Formula	Space group	System	Theory	Computed Eg [eV]	measured
molybdenum dioxide (MoO2)	-	2D form	HSE06 hybrid DFT	1.60	-
Si3GeSn2	P3m1, #156	(11-20) surface plane, film thickness: 6.3 Å, termination: H	revPBE	1.44	-
zinc-blende indium phosphide	F-43m, #216	-	DFT (PBEsol)	0.35	band gap = 1.42 eV
In2C3N6	R-3c, #167	-	HSE06@PBE	3.32	-
LuScGa2O6	P-3m1, #164	-	HSE06 hybrid DFT	4.54	-
MoAl5	P6322	(10-10) surface, 12.7 Å film	optB88-vdW	0.00	-
LaSH	P4/nmm, #129	(1 0 0) surface plane, 16.3-Å-thick slab	revPBE+D3(BJ)	0.53	-
B2PN	P4/mmm, #123	-	HSE06 hybrid DFT	0.00	-
CsRbFCl	P4mm, #99	(1 1 0) surface plane, 12.6-Å-thick slab	HSE03	5.64	-
InAlAsSb	P3m1, #156	(11-20) surface plane, 8.5-Å-thick slab	DFT (PBE)	1.09	-
Lu2Pd2Pb	P4/mbm, #127	-	DFT (PBEsol)	0.00	-
MgZnO2	P3m1, #156	-	HSE06 hybrid DFT	3.50	Mg0.5Zn0.5O (alloy): band gap = 4.5 eV (film, metastable solid solution)
Cs2HF	R-3m, #166	(11-20) surface plane, 4.3-Å-thick slab	HSE06@PBE	3.21	-
baddeleyite titanium dioxide	-	(0 0 1) surface plane, 12.3-Å-thick slab	HSE06 hybrid DFT	4.22	bulk TiO2 (I41/amd): band gap = 3.4 eV
ZrAsPS6	Pm	-	HSE06@PBE	2.21	-
ZnCdTe2	Pmc21	-	DFT-LDA	0.77	-
boron nitride (BN)	P-6m2, #187	2D form, 3 monolayers	HSE06@PBE	5.73	BN (P-6m2): optical gap = 6.15 eV (nanostructure, 1 layer, 4 K, deep-UV reflectance contrast)
GaAlSb2	P-4m2, #115	(1 0 0) surface plane, 15.2-Å-thick slab	DFT (PBEsol)	0.43	-
CdInAlO4	R3m	-	HSE06 hybrid DFT	2.37	-
Hf3ZrSe8	C2/m	sheet, 1 layer	PBE0@PBE	2.04	-
GaAl3AsSb3	R3m	(11-20) surface, 10.8 Å film	r2SCAN+rVV10	0.79	-
KMnS2	C2/c, #15	-	HSE06 hybrid DFT	0.65	-
Sn3H	-	2D form, outermost H replaced by Cl	r2SCAN meta-GGA	0.00	-
SnSiO4	Cmmm, #65	-	HSE06 hybrid DFT	4.07	-
Sc8AlGaN10	P-1	-	DFT (PBE)	0.35	-
RuAl2	I4/mmm, #139	(1 1 0) surface plane, 13.4-Å-thick slab	r2SCAN meta-GGA	0.00	bulk RuAl2 (Fddd): band gap = 0.3 eV (polycrystal, 95% dense, Arrhenius fit of resistivity above 500 K)
In4Ga2As5P	Cm	-	r2SCAN meta-GGA	0.35	-
Pb3ZrHfTiO9	Pm, #6	-	rSCAN	2.91	-
TiNb	I41/amd, #141	-	DFT (PBE)	0.00	-
alpha-lead(II) oxide	P4/nmm, #129	-	PBE0@PBE	2.70	band gap = 1.9 eV (litharge (α, tetragonal))
SiGeN2O	Cc, #9	-	PBE+D3(BJ)	3.55	-
Hf2S2TeSe	P-1, #2	-	HSE06@PBE	0.94	-